- Sr<sub>2</sub>GaSbO<sub>6</sub> (space group I4/m): PBE0 calculated smallest direct gap 3.958 eV
- Hf<sub>4</sub>PtCu (space group P4/mmm): TPSS calculated band gap 0.00 eV
- BaO<sub>4</sub>Br<sub>2</sub> (space group Ccce): r2SCAN+D3(BJ)-ATM volume 18.8 Å³/atom
- Ti<sub>8</sub>CuAgZn<sub>2</sub> (space group I4/mmm): HSE03 calculated band gap 0.00 eV
- Mg3Rh2Ir (space group Cmmm): r2SCAN+rVV10 density of states within about 0.2 eV of the Fermi level 0.626 states/eV per atom
- Fr<sub>2</sub>Na<sub>2</sub>TeSe (space group Imma): r2SCAN density 5.020 g/cm³, mean distance to the nearest neighbour 3.311 Å, lattice constant a 7.359 Å, lattice constant b 7.400 Å, lattice constant c 16.98 Å, mean distance from Te to its 4 nearest neighbours 3.152 Å
- Ba<sub>6</sub>ZrO<sub>8</sub> (space group Fm-3m): r2SCAN formation energy -2.99 eV/atom
- strontium hafnate (space group Cmcm), at the lattice parameters of SrPtO<sub>3</sub>: MACE-MPA-0 (machine-learned potential) (remark: without LO-TO splitting) highest zone-center phonon frequency 817 cm-1
- In<sub>2</sub>SiS (space group R-3m): HSE06 formation energy 0.00 eV/atom
- calcium ferrite-type strontium indate, +1.6% biaxial (001) strain at constant perpendicular cell length: HSE06 calculated band gap 3.24 eV; vs experimental value: SrIn2O4 (Pnma): optical gap 3.8 eV (from a Tauc plot, at an unstated temperature, by diffuse reflectance, on a powder)
- Rb3Sc2AlSb3H3 (space group R3): r2SCAN+D3(BJ)-ATM volume 29.2 Å³/atom
- Nb<sub>2</sub>Ni<sub>3</sub>Co (space group R-3m): HSE06 (remark: without LO-TO splitting) highest zone-center phonon frequency 398 cm-1
- Ni2Ga2Al (space group P-3m1), -1% biaxial strain in the (0001) plane: SOGGA density of states within about 0.2 eV of the Fermi level 0.263 states/eV per atom, energy relative to the unstrained cell 3.029 meV/atom, mean in-plane stress, positive in tension -3.418 GPa
- half-Heusler HfPtGe, +2.4% [001] uniaxial strain: HSE06 lowest optical phonon at the zone centre (negative if imaginary) 166.2 cm⁻¹
- HCdOF (space group Pnma): SevenNet-l3i5 (machine-learned potential) (remark: without LO-TO splitting) highest zone-center phonon frequency 3469 cm-1
- Cd<sub>3</sub>Se<sub>2</sub>Te (space group Imm2): r2SCAN formation energy -0.69 eV/atom